DFT results

CaCdZnO3 in P3m1, -4.5% biaxial strain in the (0001) plane by DFT-PBEsol -> total energy per atom referenced to zero strain 26.06 meV/atom, ⟨σ∥⟩ (tension positive) -6.323 GPa
HfPtTe₄ in P2/m, P = 2 GPa by optB88-vdW -> DOS within ~0.2 eV of EF 0.391 states/eV per atom
SbAlPAs in P3m1 by DFT-PBEsol (remark: without LO-TO splitting) -> top zone-centre optical mode 474 1/cm
GeBi2Sb2Te7 in P-3m1 by rev-vdW-DF2 (remark: doubtful: the gap is so narrow that the bands may be inverted) -> me* 0.10 mₑ
ordered ScIn₀.₅Al₀.₅O₃ in R3 by SevenNet-l3i5 (machine-learned potential) -> mean atomic volume 11.3 A^3/atom
LaYAl₂O₆ in R32, (0001)-plane biaxial strain: +0.5% by MACE-MPA-0 (machine-learned potential) -> total energy per atom referenced to zero strain 0.746 meV/atom, ⟨σ∥⟩ (tension positive) 2.199 GPa
Fe₅Pt₃Ni₄ in Pm, (001)-plane biaxial strain: +2.4% by DFT (r2SCAN) -> net spin moment 1.61 μB per atom
MgCo4O5 in I-4 by DFT-PBEsol -> largest local magnetic moment (spin contribution) 2.513 Bohr magnetons
NbMo₃O₈ in C2/m by DFT-PBEsol (remark: without LO-TO splitting) -> top zone-centre optical mode 723 1/cm
IrCo₂ in P-3m1, (0001)-plane biaxial strain: +1.6% by SevenNet-l3i5 (machine-learned potential) -> total energy per atom referenced to zero strain 11.09 meV/atom, ⟨σ∥⟩ (tension positive) 8.255 GPa
NaI in Fm-3m, -4.5% uniaxial strain along [111], other dimensions held by DFT (r2SCAN) (remark: doubtful: differences from other cells or methods may come from unequal k-meshes, smearings or other settings; without LO-TO splitting) -> top zone-centre optical mode 130 1/cm [lab value: NaI (Fm-3m): highest zone-centre phonon 115 cm⁻¹ (film, far-infrared transmission)]
NbZrN₂ in P-6m2 by DFT (LDA) (remark: doubtful) -> average Fermi velocity 4.299 10⁵ m/s
ordered MgTe₀.₂₅Se₀.₇₅ in R3m by MACE-MPA-0 (machine-learned potential) -> GH 16.72 GPa, Hill Young's modulus EH 44.78 GPa, single-crystal elastic constant C11 72.47 GPa, single-crystal elastic constant C12 33.87 GPa, single-crystal elastic constant C13 30.91 GPa, single-crystal elastic constant C33 81.40 GPa
SnPbO2 in Cm by rev-vdW-DF2 -> mean distance d_avg of the 2 nearest atoms from the Pb site 2.310 Å
LiHSbNbO₆ in R3 by DFT-PBE -> calculated density 5.354 g/cm^3, mean distance to the closest neighbouring atom 1.760 Å, unit-cell edge length a 4.901 Å, unit-cell edge length c 14.25 Å, mean distance d_avg of the 3 nearest atoms from the H site 1.558 Å
NdIr3B2 in P6/mmm by SCAN -> DOS within ~0.2 eV of EF 0.135 states/eV per atom, spin polarisation in the vicinity of the Fermi level 19.12 %, largest local magnetic moment (spin contribution) 2.906 Bohr magnetons
SnGeBi4Te8, sheet by DFT-PBE -> unit-cell edge length a 4.387 Å, unit cell dimension b 7.607 Å, mean distance to the closest neighbouring atom 3.048 Å, vertical height h between the lowest and highest atoms 11.51 Å
Ge₂SbGaTe₅ in P3m1, (0001)-plane biaxial strain: -1.5% by revPBE -> DOS within ~0.2 eV of EF 0.318 states/eV per atom
NbN in Fm-3m, at 10 GPa by DFT-PBE -> DOS within ~0.2 eV of EF 0.436 states/eV per atom, average Fermi velocity 8.918 10⁵ m/s
chalcopyrite MgSiAs₂ in I-42d by DFT-PBE -> unit-cell edge length a 5.967 Å, unit-cell edge length c 10.82 Å, calculated density 3.486 g/cm^3, mean distance to the closest neighbouring atom 2.449 Å [lab value: a = 5.908, c = 10.6 Å]
ScNbZr₂F₆ in Amm2 by rVV10 -> calculated density 4.599 g/cm^3, mean distance to the closest neighbouring atom 2.200 Å, unit-cell edge length a 5.632 Å, unit cell dimension b 3.157 Å, unit-cell edge length c 17.64 Å, mean distance d_avg of the 2 nearest atoms from the Zr site 2.231 Å
thortveitite-type Y₂Si₂O₇, uniaxially strained by +1% along [010] by MACE-MPA-0 (machine-learned potential) -> softest optical mode frequency at q = 0 (negative if unstable) 111.1 1/cm
YSc₂In₂N₅ in Imm2, (001)-plane biaxial strain: -2% by DFT (r2SCAN) -> mean atomic volume 12.2 A^3/atom
NbWO₄ in Cmmm by DFT-PBE -> heat of formation -2.16 eV per atom